Calculated properties

Au2NiSn [P4/nmm] by r²SCAN => V/N 16.7 Å³/atom
Nb<sub>5</sub>Al<sub>3</sub>C [P6<sub>3</sub>/mcm] by r²SCAN => V/N 15.7 Å³/atom
C<sub>2</sub>H<sub>6</sub>O<sub>6</sub> [P2<sub>1</sub>/c], at 6 GPa by optPBE-vdW => V/N 7.1 Å³/atom [experimental value: C2H6O6 (P21/c) at ambient pressure: volume 8.73 Å³/atom (100 K, diffraction)]
C2MgN2Se2 [P21/c], at 3 GPa by rVV10 => V/N 17.2 Å³/atom